First-principles data

α-LiH2N (I-4)
functional: HSE06 hybrid DFT
calculated energy band gap: 4.94 eV

orthorhombic zirconium tungsten silicide (ZrW₃Si₄) (Pmm2)
functional: DFT (PBEsol)
electronic DOS in a window of about ±0.2 eV centered on the Fermi energy: 0.430 states/eV per atom

cubic Ag₂PdSn intermetallic (F-43m)
functional: DFT (PBEsol)
electronic DOS in a window of about ±0.2 eV centered on the Fermi energy: 0.332 states/eV per atom
⟨v_F⟩: 10.08 10⁵ m/s

TiZr2O6 (P-3m1)
functional: rSCAN
average volume per atom: 10.4 A^3/atom

monoclinic ordered Ta₀.₅Nb₀.₅P (Pc), +1.5% (001) biaxial strain
functional: DFT-LDA
calculated energy band gap: 0.00 eV

trigonal niobium tungsten molybdenum selenide (NbW₂MoSe₈) (P3m1), -3.6% (0001) biaxial strain
functional: r2SCAN+rVV10
electronic DOS in a window of about ±0.4 eV centered on the Fermi energy: 0.249 states/eV per atom

tetragonal calcium silver cobalt arsenide (CaAgCoAs₂) (I-4m2)
functional: MACE-MPA-0 (machine-learned potential)
ΔH_f: -0.33 eV per atom

tetragonal ordered Ga₀.₅Al₀.₅P (P-4m2), +1.5% (001) biaxial strain, out-of-plane dimension fixed
functional: DFT (PBE)
remark: without LO-TO splitting
highest Γ-point phonon frequency: 426 cm^-1

orthorhombic cadmium manganese zinc sulfide (CdMnZnS₃) (Imm2), +0.75% (001) biaxial strain
functional: PET-OMat-S+D3(BJ) (machine-learned potential)
strain energy: 0.450 meV/atom
average in-plane normal stress (+ tensile, − compressive): 0.415 GPa

zinc-blende GaN
functional: WC
average volume per atom: 11.5 A^3/atom
experimental value: GaN (P63mc): volume = 11.52 Å³/atom (diffraction)

hexagonal palladium nickel germanide (PdNiGe) (P6₃/mmc)
functional: DFT (PBE)
electronic DOS in a window of about ±0.2 eV centered on the Fermi energy: 0.598 states/eV per atom

trigonal GaIn₂AsSb₂ (P3m1), pressurized to 3 GPa
functional: DFT-LDA
average volume per atom: 28.3 A^3/atom

ZrSSe, two-dimensional crystal
functional: DFT-LDA
average in-plane Young's modulus Y_2D: 72.01 N/m

rhombohedral rubidium lanthanum phosphide (Rb₃La₂P₃) (R-3m)
functional: DFT (PBEsol)
ΔH_f: -0.40 eV per atom

monoclinic cesium potassium iron oxide (Cs₂KFe₂O₄) (Cc)
functional: PBE+U
total magnetic moment per atom: 1.00 μ_B/atom

CaAl2Ge2 (P-3m1), on the lattice of CaAl2Si2
functional: TPSS
calculated energy band gap: 0.00 eV